1. AsClGaLi [I2<sub>1</sub>2<sub>1</sub>2<sub>1</sub>]: DFT (PBE) calculated band gap E<sub>g</sub> 1.19 eV
2. Cu3Au-type NaPb<sub>3</sub>: DFT (PBEsol) K<sub>0</sub> 39 GPa
3. ordered HgS<sub>0.5</sub>Se<sub>0.25</sub>Te<sub>0.25</sub> [P3m1]: DFT (PBE) a 4.403 Å, c-axis lattice parameter 28.93 Å, ρ 7.338 g cm⁻³, ⟨d<sub>NN</sub>⟩ 2.654 Å, minimum distance from S to its nearest neighbors 2.578 Å, maximum first-shell bond length around sulfur 2.659 Å
4. wurtzite AlN, at 12 GPa: r²SCAN+D4 (remark: without LO-TO splitting) highest Γ-point phonon frequency 788 1/cm; vs expt.: AlN (F-43m): highest zone-centre phonon 646 cm⁻¹ (film, infrared spectroscopic ellipsometry)
5. ordered SnS<sub>0.5</sub>Te<sub>0.5</sub> [P4/mmm], at 1 GPa: DFT (PBE) softest optical mode frequency at q = 0 (negative if unstable) -112.9 1/cm
6. GeO<sub>4</sub>Zr [P4/nbm]: hybrid DFT (HSE06) calculated band gap E<sub>g</sub> 5.41 eV
7. half-Heusler PtSbY, (001)-plane biaxial strain: -2%: DFT (PBE) cell volume per atom 23.6 Å3/atom; vs expt.: unstrained PtSbY (F-43m): volume 23.05 Å³/atom (diffraction)
8. ordered Ga<sub>0.75</sub>Al<sub>0.25</sub>N [P3m1], (0001)-plane biaxial strain: +1%: GW (G0W0 from PBE) calculated band gap E<sub>g</sub> 3.46 eV; vs expt.: Ga0.75Al0.25N (alloy): optical gap 4.2 eV (film, nanostructure, 10 K, approximate absorption edge, waveguide layer in GaN quantum dot heterostructure, photoluminescence excitation)
9. As<sub>6</sub>In<sub>7</sub>P [R3]: PET-OMat-S (machine-learned potential) cell volume per atom 29.2 Å3/atom
10. ordered Cd<sub>0.4</sub>Hg<sub>0.4</sub>Zn<sub>0.2</sub>Te [R3m], (0001)-plane biaxial strain: -0.75%: DFT (PBE) cell volume per atom 34.8 Å3/atom
11. Al2O3 [Fdd2]: DFT (PBE) cell volume per atom 8.6 Å3/atom; vs expt.: Al2O3 (R-3c): volume 8.48 Å³/atom (diffraction)
12. AgTeTl [Pnma]: r²SCAN+SOC calculated band gap E<sub>g</sub> 0.65 eV
13. BNaSe<sub>2</sub> [Cm], at 5 GPa: DFT (PBEsol) density of states N(E) averaged over approximately E<sub>F</sub> ± 0.2 eV 0.365 states/eV per atom, avg. Fermi velocity v<sub>F</sub> 3.081 10⁵ m/s
14. NaCl-type BiLa: PBE+D4 K<sub>0</sub> 53 GPa; vs expt.: bulk modulus 52 GPa (rock salt (B1), powder, high-pressure synchrotron XRD)
15. WMoS3Te [P3m1], -1.5% biaxial strain in the (0001) plane: PBE0@PBE calculated smallest direct gap 2.373 eV
16. AgAl<sub>5</sub>Se<sub>8</sub> [F-43m], -4.5% biaxial (001) strain at constant perpendicular cell length: DFT (PBE) hole conductivity effective mass (directional harmonic mean) 0.653 m₀, energy difference ΔE with respect to the unstrained lattice 44.16 meV per atom, ⟨σ<sub>∥</sub>⟩ (tension positive) -7.852 GPa
17. cubic double perovskite MoNiO<sub>6</sub>Sr<sub>2</sub>: LAK magnetic moment per atom 0.20 Bohr magnetons per atom
18. cubic FeLaO<sub>3</sub> [Pm-3m], at 6 GPa: hybrid DFT (HSE06) (remark: doubtful) magnetic moment per atom 1.00 Bohr magnetons per atom; vs expt.: FeLaO3 (orthorhombic perovskite, Pnma) at ambient pressure: saturation moment per atom 0.0088 μB (single crystal, in a saturating field, weak ferromagnetic moment of canted antiferromagnet)
19. Cl<sub>2</sub>CsIn [Cmcm]: DFT (PBE) a 4.422 Å, lattice constant b 22.11 Å, c-axis lattice parameter 6.204 Å, ρ 3.490 g cm⁻³, ⟨d<sub>NN</sub>⟩ 3.171 Å
20. AgGaSb<sub>2</sub>Se<sub>5</sub> [P3m1]: PBE+D3(BJ) ρ 6.467 g cm⁻³, ⟨d<sub>NN</sub>⟩ 2.743 Å, a 3.949 Å, c-axis lattice parameter 15.52 Å, ⟨d⟩ from the Ag site to its 6 NNs 2.775 Å
21. CuILi<sub>2</sub>S<sub>3</sub>Te [Cm]: DFT (PBE) cell volume per atom 24.3 Å3/atom
22. ScTaIr6B [F-43m]: DFT (PBE) cell volume per atom 14.4 Å3/atom
23. MnTaZr [Imma]: PET-OMAD-S (machine-learned potential) cell volume per atom 16.7 Å3/atom
24. KLiMn3O6 [C2], at 12 GPa: DFT (PBEsol) magnetic moment per atom 0.27 Bohr magnetons per atom